According to HSE06@PBE, rock salt sodium hydride(001) (7.2 Å thick film) has an electron affinity χ of 0.81 eV.
According to PBE+D3, Al₄GeO₈(001) (C2/m) (15.2 Å thick film) has an electron affinity χ of 4.53 eV.
According to DFT (LDA), Sr2PbO4-type cadmium stannate(010) (14.9 Å thick film) has an electron affinity χ of 5.73 eV.
At the MS2 level, CuPt-ordered GaAlAs₂(112̄0) (8.0 Å thick film) shows an electron affinity χ of 4.16 eV.
At the PBE0 level, columbite titanium dioxide(100) (4.5 Å thick film) shows an electron affinity χ of 3.91 eV. As measured, TiO2 (rutile, P42/mnm) has an electron affinity of 4 eV (single crystal, vacuum-reduced n-type, derived using Au work function 4.9 eV, Au Schottky barrier height).
According to DFT-PBEsol, the (100) surface of Cd2ZnS2Se (Imm2) (6.1 Å film) has an electron affinity χ of 4.04 eV.
According to DFT (r2SCAN), InScAl₂O₆(010) (P2₁/c) (7.7 Å thick film) has an electron affinity χ of 3.59 eV.
According to LAK, a sheet of SnPtS2Se2 has an electron affinity χ of 4.66 eV.
According to HSE06@PBE, a nanosheet of arsenic nitride (Cmc2₁) (1-layer-thick film) has an electron affinity χ of 2.88 eV.
At the DFT-PBE level, GaAlP₂(112̄0) (R3m) (7.8 Å thick film) shows an electron affinity χ of 4.22 eV.
At the vdW-DF-cx level, a nanosheet of Sb₂SeTe₂ (R3m) (number of layers: 3) (remark: doubtful) shows an electron affinity χ of 5.24 eV.
According to PBE+D3(BJ), wurtzite gallium antimonide(101̄0) (P6₃mc) (14.9 Å thick film) has an electron affinity χ of 3.78 eV. Measurements on GaSb (zinc blende, F-43m) find an electron affinity of 4.06 eV.
At the HSE06@PBE level, monoclinic indium germanate(110) (15.7 Å thick film) shows an electron affinity χ of 5.36 eV.
At the DFT (r2SCAN) level, the (11-20) surface of Ba2PCl (R-3m) (9.2 Å film) shows an electron affinity χ of 1.51 eV.
At the DFT (r2SCAN) level, zinc blende aluminum arsenide(110) (12.2 Å thick film) shows an electron affinity χ of 4.25 eV. As measured, AlAs (F-43m) has an electron affinity of 3.5 eV (300 K).
At the DFT (LDA) level, a nanosheet of monoclinic indium monoselenide (number of layers: 2) shows an electron affinity χ of 4.14 eV. Experimentally, InSe (layered, R3m) has an electron affinity of 4.45 eV (few layers).
According to DFT-PBE, a nanosheet of WMoTe₄ (Pmmn) (number of layers: 4) has an electron affinity χ of 3.08 eV.
At the DFT-PBEsol level, a nanosheet of HfSTe (at an in-plane biaxial strain of +2%) (remark: doubtful) shows an electron affinity χ of 4.65 eV.
According to DFT-PBE, a nanosheet of AlIn₂Se₂S (remark: doubtful) has an electron affinity χ of 4.16 eV.
According to RPBE+D3, a nanosheet of GeSSe (P3m1) (1-layer-thick film) (remark: doubtful) has an electron affinity χ of 5.40 eV.
At the HSE06@PBE level, a sheet of Pb2SeS shows an electron affinity χ of 2.80 eV.
At the DFT-PBE level, the (010) surface of GeSi2N4 (P21/m) (6.0 Å film) shows an electron affinity χ of 4.60 eV.
At the DFT-PBE level, calcium metatantalate(100) (P4₂/mnm) (7.4 Å thick film) shows an electron affinity χ of 4.46 eV.
At the optB88-vdW level, a nanosheet of arsenic (Cmce) (number of layers: 2) shows an electron affinity χ of 4.17 eV.